In₂Te [Cmcm], biaxial ε∥ = -2%, (100) plane by HSE06 => calculated band gap 0.00 eV
Mg2Au2Ga [C2/m] by HSE06 => calculated band gap 0.00 eV
HfSiP₂ [Pm] by HSE06 => calculated band gap 0.00 eV
Rb₂TlI₃ [Immm], ε_biax = +1.5% in the (001) plane, all other strains zero by HISS+SOC => calculated band gap 3.80 eV
HfTi₃CN₃ [Pm-3m] by HSEsol => calculated band gap 0.00 eV
Au₂Ag₂In [C2/m] by rMS-RPBEl => calculated band gap 0.00 eV
Rb2BiSbO4 [C2], +3% uniaxial strain along [100] by optPBE-vdW => calculated band gap 1.98 eV
Ca₂Pd₂Mg [Immm] by HISS => calculated band gap 0.00 eV
Te (tellurium) [P3₁21], at 1.5 GPa by r2SCAN+D3(BJ) (remark: doubtful: the gap is so narrow that the bands may be crossed or inverted) => calculated band gap 0.13 eV; vs experiment: Te (hexagonal, P3121) at ambient pressure: band gap = 0.33 eV
In₆PSb₃As₂ [C2] by PBEsol => calculated band gap 0.00 eV
ordered Sn₀.₅Si₀.₅O₂ [I-4] by HSE06 => calculated band gap 5.24 eV
MgZrZn₂ [Amm2] by HSEsol => calculated band gap 0.00 eV
ordered Ga₀.₄In₀.₆N [R3m] by HSE12+SOC => calculated band gap 1.37 eV
Hf₃S₂SeTe₃ [R3], biaxial ε∥ = -1%, (0001) plane by HSE06+D3(BJ) => calculated band gap 0.00 eV
InGaAl3N5 [R3m] by r2SCAN => calculated band gap 1.70 eV
OsGa₃ [P4₂/mnm], ε_biax = +2.4% in the (001) plane, all other strains zero by r2SCAN => calculated band gap 0.85 eV
Zn₂Sb₂O₇ [C2/m] by PBEsol+D3(BJ) => calculated band gap 1.52 eV
Y₂GaCu₃O₆ [C2/m] by HSE06 => calculated band gap 3.37 eV
GeS [Cmcm] by HISS+SOC => calculated band gap 0.82 eV; vs experiment: GeS (Pnma): band gap = 1.6 eV
ScNaTe₂ [P-42₁m] by HSE06 => calculated band gap 1.34 eV; vs experiment: ScNaTe2 (R-3m): band gap = 1.2 eV (powder, optical absorption)
AcRhH₆ [R-3m] by RS-DDH+SOC => calculated band gap 3.33 eV
TiSi3C4 [P3m1], +2.4% uniaxial strain along [0001], other dimensions held by DD-RSH-CAM => calculated band gap 1.46 eV
KAgGa₂S₄ [I-42m] by DD-RSH-CAM => calculated band gap 2.74 eV
LaSn₂Ge₂ [P-3m1], constrained to the LaGa₂Ge₂ lattice by BEEF-vdW => calculated band gap 0.00 eV
La₃C [R-3m] by HSE06 => calculated band gap 0.00 eV
Ca2CdI2Br4 [C2/m] by DD-RSH-CAM => calculated band gap 5.00 eV
δ-rubidium triiodoplumbate by PBEsol => calculated band gap 2.32 eV
Cu3Au-type MnNi₃, +1% uniaxial strain parallel to [001] by HSE06 => calculated band gap 0.00 eV; vs experiment: unstrained MnNi3 (ordered fcc, Pm-3m): band gap = 0 eV (metallic, no gap)
ZrS₂ (zirconium disulphide) [P6₃mc], +2% uniaxial strain parallel to [11-20] by HISS => calculated band gap 2.29 eV; vs experiment: unstrained ZrS2 (P-3m1): band gap = 1.78 eV (single crystal, optical absorption)
HfGe₃O₈ [Cmmm] by HSE06 => calculated band gap 3.86 eV
ordered GaP₀.₂As₀.₈ [I-4m2], constrained to the In₅PAs₄ lattice by r2SCANh (remark: doubtful: the k-mesh, or the interpolation on it, may be too coarse) => calculated band gap 0.22 eV; vs experiment: unstrained GaP0.2As0.8 (alloy, F-43m): band gap = 1.65 eV (300 K, direct, electroreflectance)
ScAlSi [I4/mmm], on the lattice of ScAlGe by HSE06 => calculated band gap 0.00 eV